Computed values

| Compound | Symmetry | System | Method | Remark | Result | measured |
|---|---|---|---|---|---|---|
| Ga₂AlP₂As | P3̄m1 | pressure: 6 GPa | optB88-vdW | - | volume 17.0 Å³ per atom | - |
| GaB₂P₂Sb | P3m1 | - | hybrid DFT (HSE06) | - | elastic constant C13 42.93 GPa; elastic constant C33 275.8 GPa; elastic constant C44 80.40 GPa; Poisson's ratio (Hill average) 0.188; Vickers hardness (empirical estimate) 13.31 GPa; longitudinal speed of sound in a polycrystal 7.066 km/s | - |
| SrZnSbH | P3m1 | - | MACE-MPA-0 (machine-learned potential) | - | shear modulus (Hill average) 30.22 GPa; Young's modulus (Hill average) 74.11 GPa; elastic constant C11 101.7 GPa; elastic constant C12 33.96 GPa; elastic constant C13 22.07 GPa; elastic constant C33 62.03 GPa | - |
| SrClBr | P4/nmm | - | PET-MAD-S 1.6 (machine-learned potential) | - | volume 31.1 Å³ per atom | - |
| Ru₂CuNi | Pmm2 | - | rSCAN | - | computed band gap 0.00 eV | - |
| ZrVGa | I4/mmm | - | DFT-PBEsol | - | density of states within about 0.2 eV of the Fermi level 0.979 states/eV per atom; shear modulus (Hill average) 69.38 GPa; Young's modulus (Hill average) 179.4 GPa; elastic constant C11 187.4 GPa; elastic constant C12 145.2 GPa; elastic constant C13 92.42 GPa | - |
| Ir₂ZnAl | P4/mmm | - | SevenNet-0 (machine-learned potential) | - | bulk modulus 239 GPa | - |
| Pb₆SnSe₇ | I4/mmm | - | DFT-PBEsol | - | formation energy -0.53 eV per atom | - |
| ordered Mg₀.₅Cd₀.₅Se₀.₂₅S₀.₇₅ | Pmm2 | - | DFT (r2SCAN) | - | density 4.720 g/cm³; mean distance to the nearest neighbour 2.662 Å; lattice constant a 3.820 Å; lattice constant b 5.400 Å; lattice constant c 7.652 Å; mean distance from S to its 6 nearest neighbours 2.694 Å | - |
| Ag2CuZn | P4mm | - | DFT-PBEsol | - | resistivity times mean free path, ρλ (mean over directions) 8.249 10⁻¹⁶ Ω m²; resistivity times mean free path, ρλ (in the basal plane) 7.783 10⁻¹⁶ Ω m²; resistivity times mean free path, ρλ (along c) 9.374 10⁻¹⁶ Ω m²; Poisson's ratio (Hill average) 0.379; longitudinal speed of sound in a polycrystal 4.162 km/s; transverse speed of sound in a polycrystal 1.838 km/s | - |
| Ga₂Al₂N₃As | P3m1 | +3% (0001) biaxial strain | DFT-PBEsol | - | lowest optical phonon at the zone centre (negative if imaginary) 59.32 cm⁻¹ | - |
| GaO | Imm2 | ε_[010] = -0.5%, uniaxial | GFN1-xTB (tight binding) | - | energy relative to the unstrained cell 0.116 meV/atom; uniaxial stress, positive in tension -0.447 GPa | - |
| TiIrGe | P6̄m2 | - | DFT-PBEsol | - | resistivity times mean free path, ρλ (mean over directions) 9.652 10⁻¹⁶ Ω m²; resistivity times mean free path, ρλ (in the basal plane) 14.03 10⁻¹⁶ Ω m²; resistivity times mean free path, ρλ (along c) 5.943 10⁻¹⁶ Ω m²; Poisson's ratio (Hill average) 0.324; longitudinal speed of sound in a polycrystal 5.258 km/s; transverse speed of sound in a polycrystal 2.681 km/s | - |
| YZr₄O₉ | P1 | pressure: 5 GPa | MS-PBEl | - | density of states within about 0.4 eV of the Fermi level 0.276 states/eV per atom | - |
| Ti₆Nb₂CN | Fm3̄m | - | DFT (r2SCAN) | - | formation energy -0.59 eV per atom | - |
| ordered GaP₀.₇₅As₀.₂₅ | Amm2 | - | DFT-PBEsol | without LO-TO splitting | highest zone-center phonon 356 cm⁻¹ | - |
| CaCo2SiGa | I4mm | on the lattice of CaCo2SiSb | DFT (LDA) | - | density of states within about 0.2 eV of the Fermi level 0.557 states/eV per atom | - |
| GaAl₅P₆ | P4̄m2 | pressure: 2 GPa | evGW@r2SCAN | - | computed smallest direct gap 2.466 eV | - |
| Pt₂CuGa | P4/mmm | - | DFT-PBEsol | - | formation energy -0.49 eV per atom | - |
| Au2Al3 | P-3m1 | on the lattice of Pt2Al3 | r2SCAN+D3(BJ) | - | resistivity times mean free path, ρλ (along c) 17.36 10⁻¹⁶ Ω m² | - |
| CdY3N | Pmmm | - | DFT (r2SCAN) | - | formation energy -0.89 eV per atom | - |
| A15 Mo₃Pt | Pm3̄n | - | DFT-PBEsol | - | bulk modulus 292 GPa | - |
| Y₃Ru₂Ni | P4/mmm | - | DFT (r2SCAN) | without LO-TO splitting | highest zone-center phonon 221 cm⁻¹ | - |
| NbS | Cmcm | - | rev-vdW-DF2 | - | volume 15.5 Å³ per atom | NbS (P-6m2): volume = 15.55 Å³/atom (diffraction) |